Computed values

Compound & Space group & Case & experiment & Method & Remark & Result \\
\hline
WS2 & - & 2D slab, +0.5% in-plane biaxial strain & - & GLLB-SC & - & effective mass of electrons 0.30 m₀ \\
Li4AgInPb2 & R-3m & - & - & PET-OMat-S (machine-learned potential) & without LO-TO splitting & top zone-centre optical mode 303 cm⁻¹ \\
Zr2MoRu3Si3 & Amm2 & - & - & DFT-PBE & doubtful: the average over energy may be far from the value at the Fermi level itself, and can even change the other way & density of states within about 0.2 eV of the Fermi energy 0.585 states/eV per atom \\
ordered CrI0.5Br2.5 & - & 2D slab, -1% in-plane biaxial strain & - & r2SCAN+rVV10 & doubtful & conduction band minimum below the vacuum level 4.62 eV \\
ordered RuGe0.75Si0.25 & R3 & - & - & PET-MAD-S 1.6+D3(BJ) (machine-learned potential) & - & GH 71.29 GPa; VRH-averaged elastic modulus E 186.1 GPa; elastic stiffness c11 272.2 GPa; elastic stiffness c12 111.4 GPa; elastic stiffness c13 92.61 GPa; elastic stiffness c33 293.2 GPa \\
MoSnSi & P3212 & - & - & DFT-PBEsol & - & GH 97.65 GPa; VRH-averaged elastic modulus E 245.8 GPa; elastic stiffness c11 280.2 GPa; elastic stiffness c12 99.37 GPa; elastic stiffness c13 109.5 GPa \\
HfMoN2 & P-6m2 & - & - & PBEsol+SOC & - & theoretical bandgap 0.00 eV \\
CaCr4O8 & R-3m & - & - & DFT-PBEsol & - & density 3.952 g/cm^3; average nearest-neighbor distance 1.966 angstrom; a-axis lattice constant 5.773 angstrom; cell parameter along the c axis 16.42 angstrom; ⟨dNN⟩ (Cr site, 6-fold coordination) 1.940 angstrom \\
KCuH2O2 & C2 & at 2.5 GPa & - & DFT-PBEsol & - & V/N 12.1 Å³/atom \\
L12 SnPd3 & Pm-3m & - & - & MACE-MPA-0 (machine-learned potential) & - & polycrystalline P-wave velocity 4.527 km/s; polycrystalline shear wave velocity 2.278 km/s; Debye temperature from elastic constants 297.6 K \\
rutile VO2 & - & +2.4% (110) biaxial strain, out-of-plane dimension fixed & unstrained VO2 (phase not stated): band gap = 0.6 eV (insulating phase) & DFT-PBEsol & - & theoretical bandgap 0.00 eV \\
tetragonal Zn3P2 & - & - & band gap = 1.5 eV (300 K, direct) & HSE06@PBE & - & theoretical direct gap Eg,dir 1.034 eV \\
cubic perovskite KNbO3 & - & +2.4% strain along [111], no Poisson relaxation & - & DFT-r2SCAN & - & energy relative to the unstrained structure 6.761 meV atom⁻¹; σ (uniaxial, tension positive) 7.558 GPa \\
GaB3P4 & P-43m & - & - & MACE-MPA-0 (machine-learned potential) & - & K0 121 GPa \\
Na4SbNbAs4 & I222 & - & - & DFT-PBE & doubtful; without LO-TO splitting & top zone-centre optical mode 283 cm⁻¹ \\
HgZnSSe & P3m1 & biaxially strained by -0.8% in the (0001) plane & - & Stillinger-Weber (force field) & - & V/N 23.7 Å³/atom \\
ordered Hg0.5Cd0.5Te & R3m & - & - & Stillinger-Weber (force field) & - & V/N 33.8 Å³/atom \\
YTaO4 & Cmmm & at the lattice parameters of ScTaO4 & unstrained YTaO4 (C2/c): band gap = 5.0 eV (transmittance) & DFT-r2SCAN & - & theoretical direct gap Eg,dir 3.422 eV \\
orthorhombic BaTiO3 & - & - & - & RPBE & - & energy per atom referenced to the Pm-3m structure -24.04 meV atom⁻¹ \\
ordered MnS0.5Se0.5 & P-6m2 & [1-100] axis strained uniaxially by +2% & - & DFT-PBEsol & doubtful & density of states within about 0.2 eV of the Fermi energy 0.188 states/eV per atom; mean magnitude of the group velocity on the Fermi surface 3.081 10⁵ m/s \\
MoRuGe2 & P21 & - & - & PET-OMAD-S (machine-learned potential) & - & formation energy per atom -0.25 eV atom⁻¹ \\
Ga3Al3P5As & Pmm2 & - & - & GFN1-xTB (tight binding) & - & K0 60 GPa \\
Fe2Co3Ni3 & Pmmm & - & - & rev-vdW-DF2 & doubtful: it includes the strain energy of another functional's geometry & formation energy per atom -0.04 eV atom⁻¹ \\
MnNi2SnS6 & Cm & +3% biaxial strain in the (001) plane, other dimensions held & - & rev-vdW-DF2 & - & density of states within about 0.2 eV of the Fermi energy 0.537 states/eV per atom; energy relative to the unstrained structure 17.57 meV atom⁻¹; mean in-plane normal stress in the tension-positive convention 5.226 GPa \\